- rhombohedral In₇P₂As₅ (R3m): PET-OMat-S (machine-learned potential) (remark: without LO-TO splitting) highest-frequency Γ mode without LO–TO splitting 299 cm⁻¹
- hexagonal Ga₂NP (P-6m2): r2SCAN+rVV10 (remark: doubtful) N(E) within ~0.2 eV of E_F 0.036 states/eV per atom
- hexagonal hafnium nitride (P6₃/mmc): PBEsol (remark: doubtful) ⟨v_F⟩ 6.589 10⁵ m/s
- tetragonal MoWN (I4₁md), -1% uniaxial strain along [110]: PBE N(E) within ~0.2 eV of E_F 0.633 states/eV per atom, strain energy E_s 1.498 meV atom⁻¹, uniaxial stress σ (positive in tension) -3.829 GPa
- tetragonal barium indium niobate (P4/mmm): PBE (remark: doubtful: the gap is so narrow that the bands may be inverted) electron effective mass 0.46 m0
- hexagonal Al₅Nb (P6₃22): PET-MAD-S 1.6 (machine-learned potential) (remark: without LO-TO splitting) highest-frequency Γ mode without LO–TO splitting 361 cm⁻¹
- Zr3N2 (R-3c), -1% biaxial strain in the (10-10) plane: r2SCAN N(E) within ~0.2 eV of E_F 0.386 states/eV per atom
- hexagonal zirconium nitride (P6₃/mmc), +1.5% biaxial strain in the (0001) plane: r2SCAN N(E) within ~0.2 eV of E_F 0.253 states/eV per atom, strain energy E_s 9.650 meV atom⁻¹, mean in-plane stress (negative in compression) 8.663 GPa
- InAl5P6 (Cm): PBE enthalpy of formation -0.55 eV per atom
- TaNbCr3Mn (R3m): MACE-MPA-0 (machine-learned potential) (remark: without LO-TO splitting) highest-frequency Γ mode without LO–TO splitting 322 cm⁻¹
- monoclinic Ga₂Sc₃N₅ (C2/m): LDA electron effective mass 0.39 m0
- monoclinic scandium tantalate (Pc): HSE06 calculated smallest direct gap 4.751 eV
- Ag3Sb (P-6m2), -1% biaxial strain in the (0001) plane: AM05 atomic volume 19.0 Å^3/atom [experimental value: unstrained Ag3Sb (Pmm2): volume = 18.93 Å³/atom (diffraction)]
- RbKMnF4 (I4mm): CHGNet 0.3.0+D3(BJ) (machine-learned potential) incompressibility 43 GPa
- SnZnPF (P4/mmm): CHGNet 0.3.0 (machine-learned potential) c44 5.09 GPa, Poisson's ratio from the Hill-averaged bulk and shear moduli 0.378, longitudinal wave velocity of the polycrystalline aggregate 4.454 km s⁻¹, S-wave velocity of the polycrystalline material 1.973 km s⁻¹, Debye temperature from elastic constants 247.9 K
- trigonal AlIn₂P₂As (P3m1): PBEsol electron effective mass 0.06 m0
- monoclinic NiVI₂F (C2/m): PBEsol ⟨d_NN⟩ (Ni site, 4-fold coordination) 2.578 Å
- tetragonal Co₇Mn (P4/mmm): MEAM (force field) c44 129.1 GPa, Poisson's ratio from the Hill-averaged bulk and shear moduli 0.359
- rhombohedral Nb₃Ta₃Ge₂ (R32), +0.75% uniaxial strain along [0001]: PET-OMAD-S (machine-learned potential) strain energy E_s 0.466 meV atom⁻¹, uniaxial stress σ (positive in tension) 1.178 GPa
- orthorhombic Al₇Co₄Pt (Pmmm): PBE N(E) within ~0.4 eV of E_F 0.542 states/eV per atom
- Ca3SnTi2O9 (Cmmm): PBE+U electron effective mass 1.25 m0
- alpha-rhodium(III) oxide: PET-OMat-S (machine-learned potential) minimum optical phonon frequency ω_min at the Γ point (imaginary modes negative) 186.6 cm⁻¹
- tetragonal TaNbSi₂ (P4/mmm): LDA incompressibility 172 GPa
- rhombohedral ZrHf₄C₄O (R3m): MACE-MPA-0 (machine-learned potential) c44 148.2 GPa, Poisson's ratio from the Hill-averaged bulk and shear moduli 0.242, longitudinal wave velocity of the polycrystalline aggregate 6.373 km s⁻¹, S-wave velocity of the polycrystalline material 3.716 km s⁻¹, Debye temperature from elastic constants 528.4 K
- hexagonal lanthana, +1% uniaxial strain along [11-20]: GW (G0W0 from PBE) calculated smallest direct gap 5.274 eV [experimental value: La2O3 (C-form, Ia-3): optical gap = 5.6 eV (film, onset of strong absorption, UV absorption edge)]
- trigonal Al₃NPAs (P3m1), +1% biaxial strain in the (0001) plane: r2SCAN (remark: without LO-TO splitting) highest-frequency Γ mode without LO–TO splitting 694 cm⁻¹
- trigonal AlGaAsSb (P3m1), -1.5% biaxial strain in the (0001) plane, other dimensions held: PBE minimum optical phonon frequency ω_min at the Γ point (imaginary modes negative) 45.94 cm⁻¹
- NbAg (P4/nmm), +1% biaxial strain in the (001) plane, other dimensions held: r2SCAN calculated bandgap energy 0.00 eV
- cubic trivanadium silicide, +1.5% biaxial strain in the (001) plane, other dimensions held: PBEsol (remark: doubtful: the average over energy may be far from the value at the Fermi level itself, and can even change the other way) N(E) within ~0.2 eV of E_F 1.480 states/eV per atom
- SrV4O7 (C2/c): PBE+U enthalpy of formation -2.56 eV per atom
- orthorhombic Sn₂CdAg₅ (Pmm2): PBE N(E) within ~0.2 eV of E_F 0.247 states/eV per atom
- trigonal tellurium: LDA minimum optical phonon frequency ω_min at the Γ point (imaginary modes negative) 80.02 cm⁻¹